Computed values

1. hexagonal YSb in P6₃/mmc, No. 194: PET-OMat-S (machine-learned potential) bulk elastic modulus 57 GPa [experimental value: YSb (Fm-3m): bulk modulus = 58 GPa]
2. bcc Ta: GGA-PBEsol cell volume per atom 17.7 Å^3/atom [experimental value: volume = 18.01 Å³/atom (diffraction)]
3. orthorhombic MoTiN₂ in Pmma, No. 51: r²SCAN near-Fermi-level density of states (DOS, window half-width ≈ 0.4 eV) 0.340 states/eV per atom
4. monoclinic HfZrO₄ in P2₁/c, No. 14, [001] axis strained uniaxially by -1.5%: GGA-PBEsol lowest q = 0 optical phonon frequency ν_opt (minus sign if imaginary) 83.89 cm⁻¹
5. K3MnF5 in P4/mbm: PBE+U cell volume per atom 18.7 Å^3/atom
6. HgZn4S5 in I-4m2: PET-MAD-S 1.6 (machine-learned potential) second-order elastic constant C44 36.97 GPa, Poisson's ratio (Voigt–Reuss–Hill average) 0.326, v_L (polycrystal) 4.659 km s⁻¹, polycrystalline transverse sound velocity 2.370 km s⁻¹, Debye temperature Θ_D from the average sound velocity 287.7 K
7. cubic perovskite BaNbO3 in Pm-3m: GGA-PBEsol near-Fermi-level density of states (DOS, window half-width ≈ 0.2 eV) 0.241 states/eV per atom
8. trigonal AlInCu₂O₄ in P3̄m1, No. 164: r²SCAN formation energy per atom -1.70 eV atom⁻¹